First-principles data

formula	space group	theory	result	measured
trirutile nickel tantalate	-	HSE06	largest unsigned sphere-projected magnetic moment among nickel sites 1.73 μB	ordered moment = 1.6 μB (for Ni, 1.5 K, neutron powder diffraction)
YSc5Sb6	C2/m	r2SCAN+rVV10	N(EF) 0.14 per eV per atom	-
BaYCuTe3	P2_1/m	r2SCAN+rVV10	valence-band separation Ev1 − Ev2 0.09 eV	-
CsV2MoO8	P-1	r2SCAN+U	magnetic moment per atom 0.00 μB/atom	-